Simulation summary

| Compound | Symmetry | System | Theory | Cell volume per atom [Å³/atom] | lab value |
|---|---|---|---|---|---|
| V2SnI6 | P-31m | - | r²SCAN+rVV10 | 35.4 | - |
| Pt4Tc | P63/mmc | no spin | r2SCAN | 15.1 | - |
| Zn4In | Cmcm | - | r2SCAN | 16.8 | - |
| NiRuSb6 | Pn-3 | - | r2SCAN | 24.6 | - |
| Mo3Na2S4 | P-1 | - | r2SCAN | 18.4 | - |
| Zr30In5CBi18 | R-3m | - | r2SCAN | 22.9 | - |
| Sn3Hf2Sc3 | P63/mcm | - | r2SCAN | 22.9 | - |
| Ge3Sb2O9 | P63/m | - | r2SCAN | 15.2 | volume = 14.83 Å³/atom (diffraction) |
| Fe8CuBa7As16O44 | Amm2 | - | r²SCAN+U | 16.0 | - |
| MgSe | P63/mmc | - | r²SCAN+rVV10 | 20.3 | - |
| PdNiTa | P4/nmm | - | r2SCAN | 14.4 | - |
| Ti4BaO9 | Pmmn | - | HSE06 | 12.4 | - |
| Nb4Ta3C7 | P63/m | - | r2SCAN | 11.2 | - |
| Sn4NiLi4O12 | C2/m | - | r2SCAN | 11.3 | - |
| Cu5ZnGa2 | Pmm2 | - | r2SCAN | 12.5 | - |
| Cd3C2O6 | R-3c | - | HSE06 | 15.2 | - |